{"formula": "AuNaTe(11-20) surface", "sg": "P63/mmc", "case": "film 7.1 angstroms in thickness", "xc": "GGA-PBE", "conduction band minimum below the vacuum level [eV]": 3.60}
{"formula": "Sb2S3", "sg": "C2/m", "case": "sheet, 1 layer", "xc": "DFT-LDA", "conduction band minimum below the vacuum level [eV]": 5.01}
{"formula": "Zn2SrN2(11-20) surface", "sg": "P-3m1", "case": "film 5.4 angstroms in thickness", "xc": "PBE+D3", "conduction band minimum below the vacuum level [eV]": 3.26}
{"formula": "β-LiAsSe2(010) surface", "case": "film 8.1 angstroms in thickness", "xc": "GGA-PBEsol", "conduction band minimum below the vacuum level [eV]": 4.63}
{"formula": "ZrHf3S4Se4", "sg": "Pm", "case": "atomically thin sheet, 1 monolayer", "xc": "PBE+D3(BJ)", "conduction band minimum below the vacuum level [eV]": 5.16}
{"formula": "ZrHfO4(010) surface", "sg": "Pc", "case": "film 10.1 angstroms in thickness", "xc": "GGA-PBEsol", "conduction band minimum below the vacuum level [eV]": 3.64}
{"formula": "LiAlS2", "sg": "R3m", "case": "(11-20) surface, 7.6 Å film", "xc": "PBE+D4", "conduction band minimum below the vacuum level [eV]": 3.49}
{"formula": "NaCl-type CaTe(110) surface", "case": "film 15.6 angstroms in thickness", "xc": "GGA-PBEsol", "conduction band minimum below the vacuum level [eV]": 3.01, "observed": "CaTe (Fm-3m): electron affinity 3.53 eV (temperature dependence of conductivity and thermionic emission)"}
{"formula": "LiF(001) surface", "case": "film 4.0 angstroms in thickness", "xc": "GGA-PBEsol", "conduction band minimum below the vacuum level [eV]": 0.80, "observed": "LiF (Fm-3m): electron affinity 1 eV (nanostructure, 15 nm nanocrystalline film on Si(001), not epitaxial, (e)"}
{"formula": "SnSi2Ge3(100) surface", "sg": "I-4m2", "case": "hydrogen-terminated film, 4.0 Å thick", "xc": "HSE06 hybrid DFT", "conduction band minimum below the vacuum level [eV]": 2.90}
{"formula": "SrBaF4(100) surface", "sg": "P4/nmm", "case": "film 4.2 angstroms in thickness", "xc": "r2SCAN meta-GGA", "conduction band minimum below the vacuum level [eV]": 0.64}
{"formula": "Al2O3(11-20) surface", "sg": "R-3", "case": "film 4.8 angstroms in thickness", "xc": "GGA-PBEsol", "conduction band minimum below the vacuum level [eV]": 3.57, "observed": "Al2O3 (phase not stated): electron affinity 1.92 eV"}
{"formula": "tetragonal TiSrO3(100) surface", "sg": "I4/mcm", "case": "film 5.5 angstroms in thickness", "xc": "r2SCAN meta-GGA", "conduction band minimum below the vacuum level [eV]": 2.17, "observed": "TiSrO3 (perovskite, Pm-3m): electron affinity 4.1 eV"}
{"formula": "baddeleyite-type TiO2(001) surface", "sg": "P21/c", "case": "film 10.0 angstroms in thickness", "xc": "HSE06+D3(BJ)-ATM", "conduction band minimum below the vacuum level [eV]": 4.40, "observed": "TiO2 (rutile, P42/mnm): electron affinity 4 eV (single crystal, vacuum-reduced n-type, derived using Au work function 4.9 eV, Au Schottky barrier height)"}
{"formula": "shcherbinaite (V2O5)", "case": "atomically thin sheet, 2 layers thick", "xc": "PBE+D3(BJ)", "conduction band minimum below the vacuum level [eV]": 6.91, "observed": "V2O5 (Pmmn): electron affinity 6.46 eV"}
{"formula": "Cd2SSe(110) surface", "sg": "P4/mmm", "case": "film 5.5 angstroms in thickness", "xc": "r²SCAN+rVV10", "conduction band minimum below the vacuum level [eV]": 4.44}
{"formula": "BeCdSeTe(11-20) surface", "sg": "P3m1", "case": "film 8.3 angstroms in thickness", "xc": "PBE+D3(BJ)", "conduction band minimum below the vacuum level [eV]": 3.67}
{"formula": "berndtite (SnS2)", "sg": "P-3m1", "case": "atomically thin sheet, 3 layers thick", "xc": "HSE06@PBE", "conduction band minimum below the vacuum level [eV]": 4.97, "observed": "SnS2 (P-3m1): electron affinity 4.24 eV"}
{"formula": "orthorhombic tridymite (SiO2)", "sg": "C2221", "case": "(110)-oriented surface, film 13.2 angstroms in thickness", "xc": "HSE06@PBE", "conduction band minimum below the vacuum level [eV]": 4.36, "observed": "SiO2 (amorphous): electron affinity 0.9 eV (300 K, approximate)"}
{"formula": "AlAuLi2As2(11-20) surface", "sg": "R3m", "case": "film 8.5 angstroms in thickness", "xc": "GGA-PBEsol", "conduction band minimum below the vacuum level [eV]": 3.55}
{"formula": "SnSiO4", "sg": "I41/amd", "case": "(110) surface, 4.6 Å film", "xc": "GGA-PBE", "conduction band minimum below the vacuum level [eV]": 6.12}
{"formula": "Ga3NPAs(010) surface", "sg": "Cm", "case": "film 5.5 angstroms in thickness", "xc": "GGA-PBEsol", "conduction band minimum below the vacuum level [eV]": 4.66}
{"formula": "α-quartz GeO2(0001) surface", "case": "film 5.8 angstroms in thickness", "xc": "PBE0@PBE", "conduction band minimum below the vacuum level [eV]": 5.44}
{"formula": "ZnCdS2(11-20) surface", "sg": "R3m", "case": "film 4.0 angstroms in thickness", "xc": "PBE+D3(BJ)", "conduction band minimum below the vacuum level [eV]": 3.69}